Simulation summary

When hcp Ru (P63/mmc, No. 194) (12 GPa) is calculated with EAM (force field), the volume is 13.4 Å³ per atom. As measured, Ru (P63/mmc) at ambient pressure has a volume of 13.55 Å³/atom (diffraction).
We ran PET-OMat-S (machine-learned potential) on AlAsGaP (Cm, No. 8) and found that its volume is 22.2 Å³ per atom.
When rhombohedral Sb (R-3m) is calculated with GGA-PBE, the volume is 32.4 Å³ per atom. As measured, it has a volume of 29.96 Å³/atom (4 K, diffraction).
When CdSeTeZn (Pmm2, No. 25) (-1.6% (100) biaxial strain) is calculated with GGA-PBE, the volume is 29.1 Å³ per atom.
When Mg4OSb2 (I4/mmm, No. 139) is calculated with GGA-PBE, the volume is 20.0 Å³ per atom.
When α-berlinite (AlO4P) (10 GPa) is calculated with GGA-PBE, the volume is 11.1 Å³ per atom. Measurements on AlO4P (P3121) at ambient pressure find a volume of 12.86 Å³/atom (diffraction).
When AlGa3In2Sb6 (Pmm2, No. 25) is calculated with PET-OMat-S (machine-learned potential), the volume is 32.2 Å³ per atom.
We ran GGA-PBE on MnP-type PtSi and found that its volume is 15.4 Å³ per atom. When it is measured, the volume is 14.95 Å³/atom (diffraction).
We ran PET-MAD-S 1.6 (machine-learned potential) on CHf2N2V (Immm, No. 71) (-1.2% (001) biaxial strain) and found that its volume is 10.8 Å³ per atom.
When Si-II (-2.4% [110] uniaxial strain) is calculated with GGA-PBEsol, the volume is 14.8 Å³ per atom. When unstrained Si (Fd-3m) is measured, the volume is 20.02 Å³/atom (300 K, diffraction).
We ran SevenNet-0 (machine-learned potential) on Ta6Mo (C2/m) and found that its volume is 17.9 Å³ per atom.
We ran GGA-PBEsol on NbO6ScSr2 (Pmm2, No. 25) and found that its volume is 13.2 Å³ per atom.